DFT results

| Formula | Symmetry | Case | lab value | Functional | Result |
|---|---|---|---|---|---|
| As2 Cu1 Zr1 | I4/mmm, no. 139 | - | - | r2SCAN | ε2 at 3 eV excluding the intraband (Drude) term 14; ε2 at 5 eV excluding the intraband (Drude) term 11 |
| CrRh | Pmma | - | - | r2SCAN | compression modulus 177 GPa |
| rhenium ditelluride | P-1, no. 2 | - | - | r2SCAN+rVV10 | rate of change of the band gap with pressure -152 meV/GPa; calculated volumetric deformation potential of the energy gap 4.74 eV; calculated V(∂Eg^dir/∂V) 3.26 eV; bulk modulus under hydrostatic loading 31.2 GPa |
| LaPt2Ge3 | I4/mmm | - | - | r2SCAN | bare Drude plasma energy 4.08 eV; minimum unscreened plasma energy over polarizations 3.06 eV; lowest bulk plasmon energy 14.50 eV; fraction of incident sunlight absorbed by an opaque specimen 46 %; T_lum (film thickness 10 nm) 31 %; spectral width of the hyperbolic regime 0.00 eV |
| Ca2 Cu2 Ga1 La1 O7 | P1, no. 1 | - | - | r2SCAN+U | La 5d orbital occupancy per atom 1.2; occupied La 5d band center relative to the valence band maximum -3.44 eV; La 4f orbital occupancy per atom 0.2; occupied La 4f band center relative to the valence band maximum -2.37 eV; Cu 3d orbital occupancy per atom 9.2; occupied Cu 3d band center relative to the valence band maximum -3.93 eV |
| C2 In1 Ti4 Zn1 | P-6m2, no. 187 | - | - | r2SCAN | worst-axis resistivity scaling figure of merit ρ0 × λ 69.2 ×10⁻¹⁶ Ω m² |
| B2 Rh5 | C2/c, no. 15 | - | - | r2SCAN | bare Drude plasma energy 2.80 eV; minimum unscreened plasma energy over polarizations 2.57 eV; localised surface plasmon Q factor (−ε1/ε2) for 633 nm light 0.52; fraction of incident sunlight absorbed by an opaque specimen 30 %; T_lum (film thickness 10 nm) 20 %; spectral width of the hyperbolic regime 0.00 eV |
| Ir1 Ni5 Zn2 | P-1, no. 2 | - | - | r2SCAN | size of the spin moment per iridium atom with spin-orbit interaction included 0.32 μ_B; net spin magnetic moment including spin–orbit interaction 2.91 μB per formula unit |
| Ag1 Au4 Mg3 | P4/mmm, no. 123 | - | - | r2SCAN | compression modulus 100 GPa |
| Fr1 K1 Se5 | Cm, no. 8 | - | - | r2SCAN+rVV10 | avg. Bader vol. (Fr) 41.2 Å³; avg. Bader vol. (K) 22.3 Å³; avg. Bader vol. (Se) 32.4 Å³ |
| orthorhombic TiNiSi | - | - | - | r2SCAN | Ti 3d orbital occupancy per atom 3.0; titanium 3d band centre (filled states only, Fermi level at zero) -2.03 eV; Ni 3d orbital occupancy per atom 8.8; nickel 3d band centre (filled states only, Fermi level at zero) -2.63 eV; Si 3p orbital occupancy per atom 3.3; silicon 3p band centre (filled states only, Fermi level at zero) -3.70 eV |
| As3 Ir4 La2 Zn1 | P-4m2, no. 115 | - | - | r2SCAN | intraband plasma frequency 3.12 eV; rms electron group velocity at EF 4.13 ×10⁵ m/s; bulk resistivity × electron mean free path 22.4 ×10⁻¹⁶ Ω m²; minimum plasma frequency 2.12 eV; maximum plasma frequency 3.51 eV; ρλ product along the best axis 17.9 ×10⁻¹⁶ Ω m² |
| Cu2 Pd1 Zn8 | Imm2, no. 44 | - | - | r2SCAN | ε2 at 0.5 eV excluding the intraband (Drude) term 129; ε2 at 0.75 eV excluding the intraband (Drude) term 58; ε2 at 1 eV excluding the intraband (Drude) term 29; ε2 at 1.25 eV excluding the intraband (Drude) term 18; ε2 at 1.5 eV excluding the intraband (Drude) term 17; ε2 at 2 eV excluding the intraband (Drude) term 17 |
| Hf1 Mo1 Pd1 Zr1 | P4mm, no. 99 | - | - | r2SCAN | principal EFG component Vzz at the Hf site 7.90 ×10²¹ V/m²; Hf-site field-gradient asymmetry parameter 0.00; magnitude of e²qQ/h at the Hf site 644 MHz; highest Hf NQR frequency 138 MHz; principal EFG component Vzz at the Zr site 2.58 ×10²¹ V/m²; Zr-site field-gradient asymmetry parameter 0.00 |
| Al1 Mg1 O4 Sc1 | Imma, no. 74 | - | Al1 Mg1 O4 Sc1 (R-3m): refractive index 1.8148 (at 1690 nm, in the basal plane, Mueller-matrix ellipsometry), refractive index 1.7489 (at 1690 nm, along c, Mueller-matrix ellipsometry) | r2SCAN shifted to the HSE06 gap | refractive index n along [100] at λ = 589 nm 1.80; index of refraction for b-polarized light (589 nm) 1.82; nc(589 nm) 1.83 |
| Co1 Ge1 Y2 | Amm2, no. 38 | - | - | r2SCAN | principal EFG component Vzz at the Co site 5.31 ×10²¹ V/m²; Co-site field-gradient asymmetry parameter 0.83; magnitude of e²qQ/h at the Co site 54.0 MHz; highest Co NQR frequency 10.7 MHz; principal EFG component Vzz at the Ge site 0.89 ×10²¹ V/m²; Ge-site field-gradient asymmetry parameter 0.14 |
| Co1 Cu1 Se4 | P2_1/c, no. 14 | - | - | r2SCAN | smallest selenium–selenium separation d_min 2.38 Å; minimum cobalt–selenium bond distance d_min 2.42 Å; minimum copper–selenium bond distance d_min 2.51 Å |
| Gd1 Np1 Se4 | Imm2, no. 44 | Np-237 Moessbauer spectrometry | - | r2SCAN+rVV10 | Np IS vs. NpAl2 11 mm/s |
| niobium(IV) sulfide | R3m, no. 160 | - | - | r2SCAN+rVV10 | volume 20 Å³ per atom |
| Au1 Mg1 Zn2 | Pmmn, no. 59 | - | - | r2SCAN | bare Drude plasma energy 6.78 eV; minimum unscreened plasma energy over polarizations 5.80 eV; lowest bulk plasmon energy 12.14 eV; localised surface plasmon Q factor (−ε1/ε2) for 633 nm light 0.25; fraction of incident sunlight absorbed by an opaque specimen 27 %; T_lum (film thickness 10 nm) 14 % |
| Ca3 Cl12 Cs4 Pu1 | Im-3m, no. 229 | - | - | r2SCAN+rVV10 | distance to the convex hull 17 meV per atom; E_coh per atom 4.05 eV per atom; crystallographic density Dx 3.44 g cm⁻³; formation energy per atom including spin-orbit coupling -2.569 eV per atom |
| As4 Ba3 Nb1 | Pnma, no. 62 | - | - | r2SCAN+rVV10 | principal EFG component Vzz at the Nb site 5.13 ×10²¹ V/m²; Nb-site field-gradient asymmetry parameter 0.33; magnitude of e²qQ/h at the Nb site 39.7 MHz; highest Nb NQR frequency 6.56 MHz |
| Cs1 F8 Mo1 Sn2 | P-1, no. 2 | - | - | r2SCAN+U | total magnetic moment per atom 0.2 μB/atom |
| Tb(SO4)F·H2O | P2_1/c, no. 14 | - | - | r2SCAN | elastic shear modulus 36.1 GPa; E 91.0 GPa; Poisson's ratio (μ) 0.26; crystallographic density Dx 4.61 g cm⁻³; bulk modulus under hydrostatic loading 62.7 GPa; universal anisotropy index (5G_V/GR + KV/KR − 6) 0.72 |
| Sc3Rh2Ga9 | Immm | - | - | r2SCAN | ΔEf -0.7 eV per atom |
| C7H12Cl6N6O6 | C2 | - | - | r2SCAN+rVV10 | me* (DOS) 4.2 m_0; effective density of states at the conduction band edge at 300 K 2.1e+20 per cm³; ΔE to next CB 0.05 eV; hole eff. mass 4.9 m_0; hole DOS mass mdh 9.2 m_0; effective density of states in the valence band at 300 K 7e+20 per cm³ |
| BaSi(PO4)2 | C2/m | - | - | r2SCAN | principal EFG component Vzz at the Ba site -9.12 ×10²¹ V/m²; Ba-site field-gradient asymmetry parameter 0.35; magnitude of e²qQ/h at the Ba site 52.0 MHz; highest Ba NQR frequency 26.5 MHz; principal EFG component Vzz at the Si site -1.26 ×10²¹ V/m²; Si-site field-gradient asymmetry parameter 0.46 |
| Cs2 Se1 Te2 Ti1 | P-1, no. 2 | - | - | r2SCAN+rVV10 | distance to the convex hull 32 meV per atom; E_coh per atom 3.62 eV per atom; crystallographic density Dx 4.15 g cm⁻³; formation energy per atom including spin-orbit coupling -1.254 eV per atom |
| Zr3PdPt2ZnGa2 | Amm2 | - | - | r2SCAN | N(EF) 0.32 per eV per atom |
| Ge3 Pt2 Rh1 | R-3c, no. 167 | - | - | r2SCAN | avg. Bader vol. (Rh) 17.3 Å³; avg. Bader vol. (Pt) 19.8 Å³; avg. Bader vol. (Ge) 14.4 Å³ |
| Bi2 Co1 O6 Rh1 | P2_1/c, no. 14 | - | - | r2SCAN+U | ΔEf -1.2 eV per atom |
| As1 Ba1 Bi1 Cd1 Sr1 | Cmc2_1, no. 36 | - | - | r2SCAN+rVV10 | volume 33 Å³ per atom |